DFT results

Crystal, Symmetry, System, Method, Result, measured
S3O7, P1, -, r²SCAN+rVV10, self-trapping energy of the hole polaron 1.00 eV; position of the hole polaron level relative to the valence band edge 2.51 eV, -
strontium zirconium oxide Sr2Zr3O8, C2/m, (100) surface plane, DFT (r2SCAN), specific surface energy 0.81 J/m^2, -
calcium metagermanate, R-3c, -, DFT (r2SCAN), atomic volume 10.4 Å^3/atom, CaGeO3 (Pnma): volume 10.32 Å³/atom (diffraction)
Be2Ge3As2Te, P-4m2, -, G0W0 with spin-orbit coupling, calculated band-gap energy 1.27 eV, -
intermetallic BaSrIr, F-43m, -, r²SCAN+rVV10, enthalpy of formation -0.11 eV per atom, -
cesium barium iodide CsBa3I6, P2_1/m, -, hybrid DFT (HSE06), calculated band-gap energy 0.55 eV, -
hafnium oxysulfide, P2_13, -, r²SCAN+rVV10, modulus of elasticity in shear 66 GPa; Young's modulus 173 GPa, -
LaB2C2, P4/mbm, -, DFT (r2SCAN), enthalpy of formation -0.53 eV per atom, -
cesium ruthenium iridium silicide CsRuIrSi2, I-4m2, -, DFT (r2SCAN), modulus of elasticity in shear 30 GPa; Young's modulus 74 GPa, -
Sr3NTe, Cmcm, -, DFT (r2SCAN), enthalpy of formation -1.13 eV per atom, -
strontium cobalt tantalum oxide Sr2CoTaO6, P-62c, -, DFT (r2SCAN), enthalpy of formation -2.84 eV per atom, -
Nb7SeS, C2/m, -, DFT (r2SCAN), modulus of elasticity in shear 39 GPa; Young's modulus 105 GPa, -
Hf2Si3As, Amm2, -, DFT (r2SCAN), magnetic moment per atom 0.00 μB per atom, -
copper tungstate, Cmmm, -, r²SCAN+U, K_0 111 GPa, CuWO4 (P-1): bulk modulus 139 GPa
intermetallic ZrOsIrAl, F-43m, -, DFT (r2SCAN), "calculated smallest direct band-gap energy E_g,dir 0.61 eV", -
Si2O3Cl2, R-3, -, r²SCAN+rVV10, atomic volume 20.8 Å^3/atom, -